According to HSE06 hybrid DFT, InRh3Te2S3 (P212121) has a theoretical Eg (direct) of 0.83 eV.
According to a fit to the RPA's screening (on r2SCAN's bands), Be7O6S (R3, no. 146) has an inverse screening length of 1.49 Å⁻¹.
According to HSE06 hybrid DFT, Hg3As4O12I2 (C2/m, no. 12) has a theoretical Eg (direct) of 1.94 eV and a theoretical electronic band gap Eg with SOC included of 1.75 eV.
According to r2SCAN+rVV10, the (105) surface of CdZn2Sn3N6 (I-4) (remark: may be polar) has a specific surface energy of 1.94 J m-2.
In the lab, Fe2Mo3O12 (P21/c) shows a formation enthalpy of -2937 kJ/mol. According to r2SCAN+U, Fe2Mo3O12 (Pbcn, no. 60) has a formation enthalpy of -1.85 eV atom⁻¹.
According to r2SCAN meta-GGA, Tb2OSeF2 (P6_3/m, no. 176) has a bulk elastic modulus of 100 GPa.
At the HSE06 hybrid DFT level, In2GaAlP4 (P2221) shows a theoretical Eg (direct) of 2.30 eV.
In experiments on Cu2S (P43212), the volume is 15.02 Å³/atom (diffraction). At the r2SCAN meta-GGA level, antifluorite Cu2S shows a mean atomic volume of 14.1 Å^3/atom.
According to r2SCAN meta-GGA, CsTiV2W8Si22N44 (Pm) has a shear modulus of elasticity of 44 GPa and an elastic modulus (E) of 109 GPa.
At the r2SCAN+rVV10 level, Ba2CuP (P6_3/mmc, no. 194) shows an area-normalized exfoliation energy of 49.2 meV/Å^2 and a non-dispersion part of the exfoliation energy of 39.2 meV/Å^2.
At the r2SCAN meta-GGA level, Li5AlTe4 (P2_1/m, no. 11) shows a bulk elastic modulus of 22 GPa.
At the r2SCAN meta-GGA level, Ba2RhHO2 (Immm, no. 71) shows a magnetic moment per atom of 0.04 μB/atom.
According to DFT (PBEsol), Ca2YNiGa3 (Imm2) has a mean atomic volume of 21.7 Å^3/atom.
In experiments on Cr2GeC (P63/mmc), the bulk modulus is 169 GPa (powder, synchrotron XRD in a diamond anvil cell to 48 GPa). According to DFT (PBEsol), Cr2GeC MAX phase has a bulk elastic modulus of 207 GPa.
At the r2SCAN+rVV10 level, PbCdBr4 (P2/c, no. 13) shows a crystal density of 5.51 g/cm³, a decomposition energy ΔEd (compound minus competing phases) of 32 meV/atom and an atomization energy per atom of 2.75 eV atom⁻¹.
At the r2SCAN with independent particles and r2SCANh's gap level, Cd27Be6Ga2S35 (P1) (gap: own, wavelength: 589, thickness: 500) shows a polarization anisotropy of the absorption onset of 0.00 eV, an abs. coeff. (589 nm) of 1.37 per μm, a theoretical maximum solar cell efficiency for a film 500 nm thick of 21.0 % and an ε∞ (IPA) of 5.75.
According to r2SCAN meta-GGA, Mo2P (Pnma, no. 62) has a theoretical E_gap of 0.00 eV.
According to rev-vdW-DF2, 2H-MoS2 has a sliding energy barrier of 2.55 meV/Å^2 and an interlayer slip barrier (harder-to-shear interface if there are two) of 2.55 meV/Å^2.
At the r2SCAN+rVV10 level, Al2Ge3Se2 (R-3m, no. 166) shows a theoretical E_gap of 0.65 eV.
At the r2SCAN meta-GGA level, the (011) facet of Zr6ON2 (Pnnm, no. 58) shows a specific surface energy of 1.93 J m-2.
According to r2SCAN meta-GGA, MgPd2Al (I4/mmm) has a magnetic moment per atom of 0.00 μB/atom.
At the r2SCAN meta-GGA level, ScInAl2O6 (P2_1/m, no. 11) shows a formation enthalpy of -3.06 eV atom⁻¹.
At the r2SCAN meta-GGA level, CsMgVO4 (Pnma, no. 62) shows a mean atomic volume of 19.0 Å^3/atom.
According to DFT (r2SCAN), PbMn2O6 (P-31m) (start: r²SCAN) has an Eg (r2SCAN starting point of G0W0) of 0.99 eV.
According to a fit to the RPA's screening (on r2SCAN's bands), ordered Sc0.125Ga0.875N (Cm, no. 8) has an inverse screening length of 1.40 Å⁻¹.
At the RPBE level, Mg3BeGa5 (P321, no. 150) (slab: large) shows an OH adsorption energy using the revised PBE functional of Hammer, Hansen and Nørskov of -1.59 eV.
According to r2SCAN meta-GGA, the (001) facet of Zn2SiO4 phase IV has a specific surface energy of 0.72 J m-2.
According to r2SCAN+rVV10, BaHgSe (P4/nmm) has a mean atomic volume of 32.3 Å^3/atom.
At the PBEsol ΔSCF, scaled to measurement level, GdAlO3 (Ia-3, no. 206) shows an estimated energy of the first Ce³⁺ 4f–5d absorption band of 2.70 eV.
According to r2SCAN meta-GGA, TiNbCoNiSi2 (Pmc2_1, no. 26) has an average vacancy-set energy of 2.63 eV.
According to r2SCAN meta-GGA, the (112) facet of LiAgHgSnS4 (I-4, no. 82) has a specific surface energy of 0.45 J m-2.
In the lab, Sr2Ta2O7 (Cmcm) shows a band gap of 4.6 eV (powder). At the r2SCAN meta-GGA level, Sr2Ta2O7 (Cmcm, no. 63) shows a theoretical E_gap of 3.48 eV.